{"formula": "ordered Zr0.5Ti0.5O2", "sg": "I-4m2", "xc": "r²SCAN+rVV10", "calculated min. direct gap [eV]": 2.904, "experiment": "Zr0.5Ti0.5O2 (alloy, Pbcn): band gap 3.65 eV (diffuse reflectance at room temperature)"}
{"formula": "ordered Cd0.25Zn0.75Se0.5Te0.5", "sg": "Pm", "case": "(001) in-plane biaxial strain of +1.2%", "xc": "BLYP+D3", "calculated min. direct gap [eV]": 0.641}
{"formula": "Ca2NH", "sg": "P-3m1", "xc": "GW (G0W0@PBE)", "calculated min. direct gap [eV]": 2.603}
{"formula": "SrCu2Al2O6", "sg": "I4/mcm", "xc": "PBEsol0", "calculated min. direct gap [eV]": 1.510}
{"formula": "ordered AlAs0.5Sb0.5", "sg": "P-4m2", "case": "[110] axis strained by +2%, remaining dimensions unchanged", "xc": "HSE06", "calculated min. direct gap [eV]": 1.372}
{"formula": "InI3", "case": "two-dimensional structure", "xc": "HSE06@PBE", "calculated min. direct gap [eV]": 2.842}
{"formula": "ordered Ga0.5Al0.5Sb", "sg": "Cm", "xc": "PBE0@PBE", "calculated min. direct gap [eV]": 1.469}
{"formula": "wurtzite GaAs", "sg": "P63mc", "case": "-1.2% biaxial strain in the (0001) plane", "xc": "LDA", "calculated min. direct gap [eV]": 0.487, "experiment": "unstrained GaAs (zincblende, F-43m): band gap 1.43 eV"}
{"formula": "PbTiO2S", "sg": "P4/mmm", "xc": "HSE06", "calculated min. direct gap [eV]": 0.779}
{"formula": "AgReO4", "sg": "I41/a", "xc": "HSE06@PBE", "calculated min. direct gap [eV]": 3.917}
{"formula": "RbAu3Se2", "sg": "P-3m1", "xc": "HSE06@PBE", "calculated min. direct gap [eV]": 2.237}
{"formula": "δ-MgB2H8", "case": "(100) in-plane biaxial strain of -1%", "xc": "PBEsol", "calculated min. direct gap [eV]": 5.071}
{"formula": "tetragonal KNbO3", "case": "under uniaxial strain of +0.8% in the [100] direction", "xc": "HSE06", "calculated min. direct gap [eV]": 3.760}
{"formula": "GaBP2", "sg": "P3m1", "case": "[0001] axis strained by +2%, remaining dimensions unchanged", "xc": "HSE06@PBE", "calculated min. direct gap [eV]": 1.847}
{"formula": "WSTe", "sg": "Pm", "case": "(001) in-plane biaxial strain of -1%", "xc": "PBE0@PBE", "calculated min. direct gap [eV]": 1.920}
{"formula": "LiMg6GaO8", "sg": "P4/mmm", "xc": "HSE06", "calculated min. direct gap [eV]": 4.853}